Simulation summary

crystal, space group, functional, result, lab value
BHf2Sn, "P63/mmc, hexagonal", r2SCAN, g(EF) 0.25 per eV per atom, -
AgInTe2, R3m, r²SCAN+rVV10, volume per atom 34 A^3/atom, AgInTe2 (I-42d): volume 33.02 Å³/atom (diffraction)
Au2Sn3Sr3, "Cmcm, orthorhombic", r2SCAN, imaginary dielectric function ε2 (interband only) at 3 eV 11; imaginary dielectric function ε2 (interband only) at 5 eV 5.4, -
Pt2Se6Sn, "C2/m, monoclinic", r²SCAN with spin–orbit coupling, spin splitting ΔEVB 0.00 meV; valence-band spin-splitting strength αv 0.00 eV Å; spin splitting ΔCB 0.00 meV; conduction-band spin-splitting coefficient α 0.00 eV Å, -
La2NSn, "Cccm, orthorhombic", r²SCAN+rVV10, λ_dip (reflectance) 470 nm; reflectivity at the dip 32 %, -
CaSc2Ga9, P4/mmm, r2SCAN, Ca 3d projected DOS at the Fermi level (states/eV per Ca atom) 0.37; Sc 3d projected DOS at the Fermi level (states/eV per Sc atom) 0.61; Ga 4s projected DOS at the Fermi level (states/eV per Ga atom) 0.11; Ga 4p projected DOS at the Fermi level (states/eV per Ga atom) 0.26, -
AsCr3Cu2S8, "R-3m, rhombohedral", r2SCAN, distance between the nearest copper and sulfur atoms 2.25 angstrom; distance between the nearest chromium and sulfur atoms 2.39 angstrom; distance between the nearest arsenic and sulfur atoms 2.45 angstrom, -
Co3WZr2, "R-3m, rhombohedral", r2SCAN, bulk modulus B 149 GPa, -
GaMg3, "Pm-3m, cubic", r2SCAN, g(EF) 0.37 per eV per atom, -
CsMnSe2, C2/c, r²SCAN+rVV10, formation enthalpy -1.1 eV/atom, -
Ga2LaRu3, "P6/mmm, hexagonal", r2SCAN, magnetic moment 0.4 μB/atom, -
InN2PTi4, "P-6m2, hexagonal", r2SCAN, g(EF) 0.41 per eV per atom, -